DFT results

formula, symmetry, method, remark, result, measured
hexagonal NiPd3, "P63/mmc, no. 194", r²SCAN, -, largest site-resolved magnetic moment 1.24 μB; saturation magnetisation μ_0M_s 0.43 T; modulus of the electron spin polarization P(EF) 71 %; FM stabilisation energy against the most favourable competing order 43 meV per magnetic atom, -
monoclinic Y3Ni6N, "Cm, no. 8", r²SCAN, the magnetic order is undecided, largest site-resolved magnetic moment 0.51 μB; saturation magnetisation μ_0M_s 0.15 T; modulus of the electron spin polarization P(EF) 36 %; FM stabilisation energy against the most favourable competing order 0.0 meV per magnetic atom, -
triclinic Co2Zr2TaN5, "P1, no. 1", r²SCAN+rVV10, -, largest site-resolved magnetic moment 1.92 μB; saturation magnetisation μ_0M_s 0.00 T; FM stabilisation energy against the most favourable competing order -41 meV per magnetic atom, -
monoclinic CsBeVS3, "P21/m, no. 11", HSE, the magnetic order is undecided, largest site-resolved magnetic moment 1.75 μB; saturation magnetisation μ_0M_s 0.17 T; FM stabilisation energy against the most favourable competing order 0.0 meV per magnetic atom, -
triclinic Zn3CoTaN4, "P1, no. 1", r²SCAN, -, largest site-resolved magnetic moment 1.83 μB; saturation magnetisation μ_0M_s 0.20 T; FM stabilisation energy against the most favourable competing order 2 meV per magnetic atom, -
tetragonal AcFe2Ge2, "I4/mmm, no. 139", r²SCAN, -, largest site-resolved magnetic moment 2.74 μB; saturation magnetisation μ_0M_s 0.00 T; modulus of the electron spin polarization P(EF) 0.00 %; FM stabilisation energy against the most favourable competing order -41 meV per magnetic atom, -
monoclinic Ba2MnAuTe2F3, "Cm, no. 8", r²SCAN+rVV10, -, largest site-resolved magnetic moment 4.31 μB; saturation magnetisation μ_0M_s 0.00 T; modulus of the electron spin polarization P(EF) 0.00 %; FM stabilisation energy against the most favourable competing order -70.6 meV per magnetic atom, -
rhombohedral YCu3InTc3O12, "R-3, no. 148", r²SCAN+U, -, largest site-resolved magnetic moment 1.60 μB; saturation magnetisation μ_0M_s 0.32 T; FM stabilisation energy against the most favourable competing order -153 meV per magnetic atom, -
hexagonal Mn3Ge, P63/mmc, r²SCAN, -, largest site-resolved magnetic moment 3.67 μB; saturation magnetisation μ_0M_s 0.56 T; modulus of the electron spin polarization P(EF) 27 %; FM stabilisation energy against the most favourable competing order -88 meV per magnetic atom, "ordered moment 2 μB (hexagonal, for Mn, neutron diffraction); Mn3Ge (D0_22, I4/mmm): saturation magnetisation 0.09 T (298 K)"
monoclinic MnAl3Ge, "P21, no. 4", r²SCAN, -, largest site-resolved magnetic moment 1.78 μB; saturation magnetisation μ_0M_s 0.00 T; modulus of the electron spin polarization P(EF) 0.00 %; FM stabilisation energy against the most favourable competing order -73 meV per magnetic atom, -
Li3Fe2SbO6, Cm, r²SCAN+U, -, largest site-resolved magnetic moment 3.45 μB; saturation magnetisation μ_0M_s 0.00 T; FM stabilisation energy against the most favourable competing order -3 meV per magnetic atom, -
rhombohedral Na2Sr2Ti9V2TcO28, "R-3, no. 148", r²SCAN+U, -, largest site-resolved magnetic moment 1.34 μB; saturation magnetisation μ_0M_s 0.00 T; FM stabilisation energy against the most favourable competing order -196 meV per magnetic atom, -
double perovskite Sr2CrOsO6, "R-3, no. 148", r²SCAN, -, largest site-resolved magnetic moment 2.21 μB; saturation magnetisation μ_0M_s 0.00 T; FM stabilisation energy against the most favourable competing order -270 meV per magnetic atom, "ordered moment 2.03 μB (for Cr, give or take 0.3, at 2 K, by neutron diffraction, on a powder), saturation moment per atom 0.022 μB (polycrystal, 4.5 K, vibrating-sample magnetometry up to 35 T)"
monoclinic V4MoS8, "Cm, no. 8", r²SCAN, -, largest site-resolved magnetic moment 1.80 μB; saturation magnetisation μ_0M_s 0.00 T; modulus of the electron spin polarization P(EF) 0.00 %, -
tetragonal CrNb21O17, "P4/mmm, no. 123", r²SCAN, the magnetic order is undecided, largest site-resolved magnetic moment 0.64 μB; saturation magnetisation μ_0M_s 0.01 T; modulus of the electron spin polarization P(EF) 1 %; FM stabilisation energy against the most favourable competing order 0.4 meV per magnetic atom, -
trigonal La4AsO2, "P3m1, no. 156", r²SCAN+rVV10, the magnetic order is undecided, largest site-resolved magnetic moment 0.42 μB; saturation magnetisation μ_0M_s 0.06 T; modulus of the electron spin polarization P(EF) 92 %; FM stabilisation energy against the most favourable competing order 1 meV per magnetic atom, -
tetragonal Fe2Rh3Be4Si, "P4/mmm, no. 123", r²SCAN, -, largest site-resolved magnetic moment 1.88 μB; saturation magnetisation μ_0M_s 0.00 T; modulus of the electron spin polarization P(EF) 0.00 %; FM stabilisation energy against the most favourable competing order -86 meV per magnetic atom, -
orthorhombic SrTcO3, -, HSE, -, largest site-resolved magnetic moment 1.61 μB; saturation magnetisation μ_0M_s 0.00 T; FM stabilisation energy against the most favourable competing order -298.1 meV per magnetic atom, "ordered moment 1.9 μB (perovskite, powder, for Tc, earlier experiment)"
monoclinic CaFeVO4, "P21/c, no. 14", r²SCAN+U, -, largest site-resolved magnetic moment 3.97 μB; saturation magnetisation μ_0M_s 0.00 T; FM stabilisation energy against the most favourable competing order -59.8 meV per magnetic atom, -
orthorhombic CsCoO2, "P212121, no. 19", HSE, -, largest site-resolved magnetic moment 2.77 μB; saturation magnetisation μ_0M_s 0.00 T; FM stabilisation energy against the most favourable competing order -229 meV per magnetic atom, "CsCoO2 (Cmce): ordered moment 2.628 μB (for Co, 300 K, neutron powder diffraction)"
orthorhombic Cr3C2, "Cmcm, no. 63", r²SCAN, -, largest site-resolved magnetic moment 1.16 μB; saturation magnetisation μ_0M_s 0.00 T; modulus of the electron spin polarization P(EF) 0.00 %; FM stabilisation energy against the most favourable competing order -62.1 meV per magnetic atom, -
orthorhombic Ti2RuO5, "Pmn21, no. 31", r²SCAN+U, -, largest site-resolved magnetic moment 0.94 μB, -
rhombohedral Cr2O3, "R32, no. 155", r²SCAN+U, -, largest site-resolved magnetic moment 2.43 μB; saturation magnetisation μ_0M_s 0.00 T; FM stabilisation energy against the most favourable competing order -78 meV per magnetic atom, "Cr2O3 (R-3c): ordered moment 2.48 μB (for Cr, spherical neutron polarimetry)"
orthorhombic ZnMn3O4, "Pmm2, no. 25", r²SCAN+U, -, largest site-resolved magnetic moment 4.00 μB; saturation magnetisation μ_0M_s 0.00 T; FM stabilisation energy against the most favourable competing order -144 meV per magnetic atom, -
Mo2Mn4Zn4GaAl2B2, Cmmm, r²SCAN, -, largest site-resolved magnetic moment 3.74 μB; saturation magnetisation μ_0M_s 0.00 T; modulus of the electron spin polarization P(EF) 0.00 %; FM stabilisation energy against the most favourable competing order -30 meV per magnetic atom, -
triclinic CoSc2VN4, "P1, no. 1", r²SCAN, -, largest site-resolved magnetic moment 2.30 μB; saturation magnetisation μ_0M_s 0.03 T; modulus of the electron spin polarization P(EF) 23 %; FM stabilisation energy against the most favourable competing order -15 meV per magnetic atom, -
MnZrGeN3, P1, r²SCAN, -, largest site-resolved magnetic moment 3.76 μB; saturation magnetisation μ_0M_s 0.09 T; modulus of the electron spin polarization P(EF) 3 %; FM stabilisation energy against the most favourable competing order -299 meV per magnetic atom, -
triclinic MnSc2O4(OH), "P1, no. 1", r²SCAN+rVV10, the magnetic order is undecided, largest site-resolved magnetic moment 3.04 μB; saturation magnetisation μ_0M_s 0.00 T, -
monoclinic Cu2Co5O8, "P2/m, no. 10", r²SCAN+U, -, largest site-resolved magnetic moment 2.62 μB; saturation magnetisation μ_0M_s 0.00 T; FM stabilisation energy against the most favourable competing order -274 meV per magnetic atom, -
Ru2CrGa, Fm-3m, r²SCAN, -, largest site-resolved magnetic moment 1.93 μB; saturation magnetisation μ_0M_s 0.00 T; modulus of the electron spin polarization P(EF) 0.00 %; FM stabilisation energy against the most favourable competing order -13 meV per magnetic atom, -
monoclinic CuWO4, "C2/c, no. 15", r²SCAN+U, -, largest site-resolved magnetic moment 0.72 μB; saturation magnetisation μ_0M_s 0.00 T; FM stabilisation energy against the most favourable competing order -2 meV per magnetic atom, CuWO4 (P-1): ordered moment 0.67 μB (for Cu)
Sr2MgIn2N4, P21/m, r²SCAN, -, largest site-resolved magnetic moment 0.26 μB; saturation magnetisation μ_0M_s 0.00 T; modulus of the electron spin polarization P(EF) 0.00 %, -